Calculations on TiSi3O8 (space group P3, no. 143) with HSE yield a calculated Eg of 6.06 eV.
Calculations on PbCaF4 (space group R-3m, no. 166) (+2% biaxial strain in the (0001) plane, other dimensions held) with r2SCAN+rVV10 yield a calculated Eg of 5.00 eV.
When BN (hexagonal (hBN), P63/mmc) at ambient pressure is measured, the optical gap is 5.9 eV (electron energy loss spectroscopy). With GW (G0W0 from PBE), we obtain for h-BN (space group P63/mmc) (at 3 GPa) a calculated Eg of 4.78 eV.
With r2SCAN+rVV10, we obtain for NbYCS (space group R3m, no. 160) (at 6 GPa) a calculated Eg of 0.00 eV.
With HSE, we obtain for SiBr3 (space group C2/m) (+3.38% shear strain between [100] and [010]) a calculated Eg of 5.11 eV.
Calculations on Zr2HfN3 (space group P-3m1, no. 164) with RPBE yield a calculated Eg of 0.00 eV.
Calculations on ordered WSe1.5S0.5 (space group Cm, no. 8) (+3% biaxial strain in the (100) plane) with LDA (VWN) yield a calculated Eg of 0.62 eV.
With TPSS, we obtain for NbHfN2 (space group P-6m2, no. 187) (+1% biaxial strain in the (0001) plane) a calculated Eg of 0.00 eV.
As measured, Bi3Ca (Pm-3m) has a band gap of 0 eV (a metal, no gap). Calculations on Bi3Ca (space group Pm-3m, no. 221) with PBE+D3 yield a calculated Eg of 0.00 eV.
Calculations on ordered CdSe0.25Te0.75 (space group P3m1, no. 156) with PW91 yield a calculated Eg of 0.33 eV.
With optB88-vdW, we obtain for NiPdIrSi6 (space group Imm2, no. 44) a calculated Eg of 0.00 eV.
Calculations on Sn2Ba2O5Te (space group I422, no. 97) (at 2 GPa) with r2SCAN+rVV10 yield a calculated Eg of 0.00 eV.
Calculations on ordered Sn0.5Si0.5O2 (space group C2, no. 5) (-2% uniaxial strain along [100]) with HSE06@PBE yield a calculated Eg of 4.65 eV.
As measured, GaAs (phase not stated) has a band gap of 1.42 eV (crystalline material). Calculations on wurtzite GaAs (space group P63mc) with HSE yield a calculated Eg of 1.02 eV.
In experiments on unstrained SiO2 (quartz, P3121), the band gap is 9.0 eV (approximate). Calculations on alpha-quartz silica (space group P3221, no. 154) (+1% biaxial strain in the (0001) plane) with HSE06@PBE yield a calculated Eg of 7.63 eV.
Calculations on ordered PbZr0.5Ti0.5O3 (space group I4mm, no. 107) with HSE yield a calculated Eg of 3.41 eV.
In experiments on unstrained CsPbBr1.5Cl1.5 (alloy, Pnma), the band gap is 2.72 eV. With HSE, we obtain for Cs2Pb2Cl3Br3 (space group P-4m2) (+3% biaxial strain in the (001) plane, other dimensions held) a calculated Eg of 2.86 eV.
With GW (G0W0 from PBE), we obtain for ordered CuIn0.5Al0.5O2 (space group P-3m1, no. 164) (on the lattice of Cu2GaAlO4) a calculated Eg of 1.85 eV.
With PBE0@PBE, we obtain for a 2D sheet of In6Se5S a calculated Eg of 3.13 eV.
Calculations on WSn3Pb3O12 (space group R3, no. 146) with DFT-LDA yield a calculated Eg of 2.20 eV.
Calculations on a 2D sheet of GeBi2Te4 (-0.5% uniaxial strain in its plane, at right angles to a shortest lattice vector) with HSE06@PBE yield a calculated Eg of 0.74 eV.
With HSE06@PBE, we obtain for ordered Ge0.25Si0.75O2 (space group P-4, no. 81) (+1.6% biaxial strain in the (001) plane) a calculated Eg of 7.06 eV.
With SCAN, we obtain for NbZrHf4N6 (space group P3m1, no. 156) (+3% biaxial strain in the (0001) plane, other dimensions held) a calculated Eg of 0.00 eV.
When unstrained ZnTe (F-43m) is measured, the band gap is 2.26 eV (bulk). Calculations on zinc-blende ZnTe (+1.5% biaxial strain in the (001) plane) with HSE yield a calculated Eg of 1.83 eV.
Calculations on Al4Se3S (space group P3m1) (-1.5% biaxial strain in the (0001) plane, other dimensions held) with HSE yield a calculated Eg of 1.99 eV.
Experiment gives AlN (phase not stated) a band gap of 6.2 eV (298 K, second group's measurement, ±0.1 eV, optical absorption). Calculations on AlN (aluminum nitride) (space group P63/mmc, no. 194) with GW (G0W0 from PBE) yield a calculated Eg of 6.33 eV.
With r²SCAN, we obtain for Al5GaN6 (space group R3, no. 146) (on the lattice of InAl5N6) a calculated Eg of 3.96 eV.
Calculations on BaGa2O4 (barium gallate) (space group Cc, no. 9) (on the lattice of PbGa2O4) with PBE0@PBE yield a calculated Eg of 5.50 eV.
Calculations on ordered Si0.375Ge0.625 (space group P-43m, no. 215) (+1% biaxial strain in the (001) plane) with GW (G0W0 from PBE) yield a calculated Eg of 0.68 eV.
With MS2, we obtain for cubic perovskite cesium lead iodide a calculated Eg of 1.25 eV.
With HSE, we obtain for BiSbTe3 (space group R3m, no. 160) a calculated Eg of 0.57 eV.
Calculations on ZnKP (space group P63/mmc, no. 194) (+2% biaxial strain in the (0001) plane, other dimensions held) with DFT-LDA yield a calculated Eg of 0.59 eV.